Task: estimate the TPSS result for hexagonal close-packed Ni.
Answer: net magnetic moment μ 0.61 μB/atom
Experimentally, Ni (fcc, Fm-3m) has a saturation moment per atom of 0.604 μB (0 K).

Q: What does r²SCAN give for ordered FeAl₀.₅Ga₁.₅ in C2?
A: The net magnetic moment μ is 0.57 μB/atom.

Q: What does PBEsol give for TiTaZn₂ in P4/mmm?
A: The net magnetic moment μ is 0.03 μB/atom.

Q: What does rev-vdW-DF2+SOC give for TaZrMn₄ in F-43m?
A: The net magnetic moment μ is 0.44 μB/atom.

Q: What does HSE06 give for EuSi2 in P6/mmm (remark: not the ground state; doubtful: it relaxed to a cell whose proportions differ from the given one's by over 8%)?
A: The net magnetic moment μ is 2.30 μB/atom.

Q: What does HISS give for CuCo5 in P-62m?
A: The net magnetic moment μ is 1.63 μB/atom.

Q: What does r2SCAN+rVV10 give for PbSc₂RuO₆ in R3 (under biaxial strain of +2% in the (0001) plane)?
A: The net magnetic moment μ is 0.20 μB/atom.

Task: estimate the vdW-DF2 result for Fe₃Ni₄Ge in P4/mmm (at p = 8 GPa).
Answer: net magnetic moment μ 1.19 μB/atom

Q: What does LDA (VWN) give for Ru₃Cu₂Ag in P3m1 (lattice fixed to that of Ru₃Ir₂Ag)?
A: The net magnetic moment μ is 0.00 μB/atom.

Task: estimate the r²SCAN result for Ni₂Si in Fm-3m (lattice fixed to that of Ir₂Si).
Answer: net magnetic moment μ 0.13 μB/atom

Q: What does TM give for full-Heusler MnCo₂Al?
A: The net magnetic moment μ is 1.00 μB/atom.
Experiment gives MnCo2Al (Fm-3m) a saturation moment per atom of 1 μB.

Task: estimate the LDA result for TiIrCoAl in F-43m (lattice fixed to that of HfIrCoAl) (remark: doubtful: the smearing may have much effect on the result).
Answer: net magnetic moment μ 0.21 μB/atom

Q: What does PBEsol give for Y2CrN in R-3m (+3% biaxial strain in the (0001) plane, other dimensions held)?
A: The net magnetic moment μ is 0.83 μB/atom.

Q: What does vdW-DF-C09 give for MnFe₂ZnN in P4/mmm (ε_biax = +2% in the (110) plane, all other strains zero)?
A: The net magnetic moment μ is 1.43 μB/atom.

Task: estimate the PBEsol result for CoNi₂Ge₃ in P4/mmm.
Answer: net magnetic moment μ 0.08 μB/atom

Task: estimate the AM05 result for Ni₉In₂Sb in P-3m1.
Answer: net magnetic moment μ 0.02 μB/atom

Q: What does r2SCAN+SOC give for CrS2 in Pa-3?
A: The net magnetic moment μ is 0.68 μB/atom.

Task: estimate the PBEsol result for Mn₃GaN in Pm-3m.
Answer: net magnetic moment μ 0.56 μB/atom

Q: What does PBEsol+SOC give for MnRh in Pm-3m (+2.4% biaxial strain in the (110) plane, other dimensions held)?
A: The net magnetic moment μ is 2.05 μB/atom.

Q: What does TASK give for Li₂MnSnSe₄ in I-4 (under biaxial strain of -3% in the (001) plane)?
A: The net magnetic moment μ is 0.00 μB/atom.

Task: estimate the r2SCAN-L result for inverse Heusler Fe₂NiSi.
Answer: net magnetic moment μ 1.27 μB/atom
Experiment gives it a saturation moment per atom of 1.025 μB (inverse Heusler, Hg2CuTi type, SQUID magnetometry).

Task: estimate the PBEsol result for TmBi₂O₄Br in P4/mmm.
Answer: net magnetic moment μ 0.25 μB/atom

Task: estimate the r2SCAN+SOC result for Sr₂FeAgO₆ in R-3.
Answer: net magnetic moment μ 0.37 μB/atom

Q: What does BEEF-vdW give for MnCoNi₂Te₈ in C2/m (remark: not the ground state)?
A: The net magnetic moment μ is 0.23 μB/atom.

Q: What does HSEsol give for CaLaCoGa in F-43m (remark: not the ground state)?
A: The net magnetic moment μ is 0.39 μB/atom.

Q: What does PBEsol+SOC give for FeNi₇ in Fm-3m?
A: The net magnetic moment μ is 0.89 μB/atom.

Task: estimate the PBEsol+SOC result for WMoNiAl in F-43m (lattice fixed to that of TaMoNiAl).
Answer: net magnetic moment μ 0.00 μB/atom

Q: What does LDA (VWN) give for L21 VNi₂Sn?
A: The net magnetic moment μ is 0.13 μB/atom.

Task: estimate the r2SCAN+rVV10 result for ordered NiAl₀.₅Ga₀.₅ in P4/mmm (lattice fixed to that of Pd₂AlGa).
Answer: net magnetic moment μ 0.00 μB/atom

Task: estimate the HISS result for Y₃MoO₆ in R-3.
Answer: net magnetic moment μ 0.30 μB/atom

Task: estimate the PBEsol result for CdV₂Te₄ in C2/m.
Answer: net magnetic moment μ 0.57 μB/atom

Task: estimate the PBEsol result for Ir₃Co in Pm-3m (lattice fixed to that of Ir₃Rh).
Answer: net magnetic moment μ 0.00 μB/atom